DFT results

crystal; symmetry; case; method; average volume per atom [Å³ per atom]; measured
CaSnS2; P4/mmm; -; vdW-DF3-opt2; 24; -
Ca4NiO6; R-3c; -; DFT-r2SCAN; 12; -
BaGaSnH; P3m1; -; DFT-r2SCAN; 24; -
SrZnH4; I41/a; -; DFT-r2SCAN; 12; -
Tl3TaS4; I-43m; -; DFT-HSE06; 30; volume = 28.20 Å³/atom (diffraction)
K2MgP; P4/nmm; -; r2SCAN+rVV10; 35; -
BaSi6; C2/m; -; r2SCAN+rVV10; 22; BaSi6 (Cmcm): volume = 19.84 Å³/atom (293 K, diffraction)
In(NH3)2F3; C2/m; -; HSE06+D3; 10; -
BaMgSi; P4/nmm; -; r2SCAN+rVV10; 28; volume = 27.88 Å³/atom (diffraction)
NiCuSn2; P63/mmc; nonmagnetic calculation; DFT-r2SCAN; 18; -
BaCrF8; P-1; -; r2SCAN+rVV10; 13; -
LiCuCdS2; P3m1; -; DFT-r2SCAN; 18; -
LaAcIn; P63/mmc; -; DFT-r2SCAN; 35; -
LiNiAl2; R-3m; -; DFT-r2SCAN; 13; -
Ba2PtHfO6; Fm-3m; -; DFT-HSE06; 14; -
LiSn2As2; R-3m; -; DFT-r2SCAN; 24; -
LiTaSiO5; Cc; -; DFT-r2SCAN; 12; LiTaSiO5 (P21/c): volume = 11.91 Å³/atom (diffraction)
TiOCl2; Imm2; -; r2SCAN+D4; 20; -
Cs2AgGeCl5; Cm; -; DFT-r2SCAN; 32; -
bismuth tungsten oxide; Pca21; -; DFT-r2SCAN; 14; volume = 13.55 Å³/atom (diffraction)
SrSn4; Cmcm; -; DFT-r2SCAN; 29; volume = 28.32 Å³/atom (293 K, diffraction)
Li2ZnAl2; R-3m; -; DFT-r2SCAN; 15; -
TaMnFeRu; F-43m; -; DFT-r2SCAN; 14; -
BiInTe3; P21/m; -; r2SCAN+rVV10; 33; -